Simulation summary

With HSE06, we obtain for RuMoVTa (P4mm) (+1.5% equibiaxial strain in (100)) (remark: without LO-TO splitting) a highest zone-center phonon frequency of 321 cm-1. Calculations on AgCNS (Pnnm) (-0.75% biaxial strain in the (001) plane) with HSE06 (remark: without LO-TO splitting) yield a highest zone-center phonon frequency of 2253 cm-1. In experiments on unstrained AgCNS (C2/c), the highest zone-centre phonon is 2150 cm⁻¹ (powder, Raman).